1. Cs2AlH5 (P4/mmm): HSE06 (remark: without LO-TO splitting) ω_max(Γ) 1511 cm^-1
2. ZrNiAl-type LaPdSn, +4.5% [11-20] uniaxial strain, lateral dimensions fixed: r2SCAN DOS near E_F (about ±0.2 eV) 0.284 states/eV per atom, E_strain 18.14 meV atom⁻¹, σ (uniaxial, tension positive) 5.111 GPa
3. Li2TaNbO6 (No. 38): PBEsol m_h* (harmonic average over directions) 3.179 m_e, G_Hill 18.50 GPa, isotropic Young's modulus in the Voigt–Reuss–Hill (VRH) scheme 51.17 GPa, polycrystalline Poisson's ratio ν (Hill average) 0.383, speed of sound (longitudinal, polycrystalline) 4.609 km/s
4. AuInSn (F-43m): LDA E_form -0.24 eV/atom
5. KTl2AlF6 (No. 225): BLYP CBM effective mass 0.55 m_e
6. SbGa3P4 (No. 156): HSE06 calculated E_g 0.00 eV
7. MgScAlO4 (No. 74): PBEsol average volume per atom 10.7 A^3/atom
8. Sc3CoAu2 (No. 123): r2SCAN DOS near E_F (about ±0.2 eV) 0.591 states/eV per atom, spin polarization around the Fermi energy 12.85 %, G_Hill 45.10 GPa, isotropic Young's modulus in the Voigt–Reuss–Hill (VRH) scheme 119.2 GPa, single-crystal elastic constant C11 168.6 GPa, single-crystal elastic constant C12 65.40 GPa
9. ScTlSSe (No. 187): PBEsol (remark: doubtful) average electronic part of the relative permittivity 10.11, orientationally averaged refractive index in the long-wavelength limit 3.179
10. ScCoAl5 (No. 123): r2SCAN average volume per atom 15.9 A^3/atom
11. BaSr3S4 (P4/mmm): PBEsol E_form -2.18 eV/atom
12. YCuS2 (P3m1): M11 calculated smallest valence-to-conduction band gap at the same k-point 8.052 eV
13. Nb2CrMn (No. 225): HSEsol (remark: doubtful: a missing or small moment may come from starting with too little spin, or none; without LO-TO splitting) ω_max(Γ) 284 cm^-1
14. GaAl2N2Sb (No. 8): PET-MAD-S 1.6 (machine-learned potential) average volume per atom 14.7 A^3/atom
15. Cd5SSe4 (No. 119): HSE03 calculated smallest valence-to-conduction band gap at the same k-point 1.405 eV
16. InGa3Te2Se2 (R3m), +0.5% biaxial strain in the (0001) plane: rVV10 E_strain 0.342 meV atom⁻¹, mean in-plane normal stress in the tension-positive convention 0.367 GPa
17. InAl3N4 (No. 156): PBEsol lowest ω_opt(Γ) (< 0 if imaginary) 93.96 cm^-1, κ_l,avg (300 K) 89.84 W/mK, phonon thermal conductivity perpendicular to the c-axis at 300 K 116.4 W/mK, κ_L,c(300 K) 36.74 W/mK, direction-averaged lattice contribution to the thermal conductivity at 300 K with every element isotopically pure 90.32 W/mK
18. CsRbCd2As2 (No. 99): MGGAC m_h* (harmonic average over directions) 0.525 m_e
19. Al3Pt (No. 221): HSEsol (remark: without LO-TO splitting) ω_max(Γ) 356 cm^-1
20. zinc-blende cadmium monosulfide, (110) plane strained biaxially by +1%: Stillinger-Weber (force field) average volume per atom 25.2 A^3/atom; vs experiment: unstrained CdS (F-43m): volume 24.81 Å³/atom (diffraction)
21. Sc2HfCu (No. 123): vdW-DF-cx lowest ω_opt(Γ) (< 0 if imaginary) 105.6 cm^-1
22. Sc2GaAl3 (R-3m): PET-MAD-S 1.6 (machine-learned potential) single-crystal elastic constant C44 77.21 GPa, polycrystalline Poisson's ratio ν (Hill average) 0.202, speed of sound (longitudinal, polycrystalline) 7.172 km/s, polycrystalline transverse sound velocity 4.385 km/s, Debye temperature from elastic wave velocities 555.6 K
23. NbAu (No. 67): LDA (remark: without LO-TO splitting) ω_max(Γ) 244 cm^-1
24. Y5N (No. 12): AM05 DOS near E_F (about ±0.4 eV) 1.076 states/eV per atom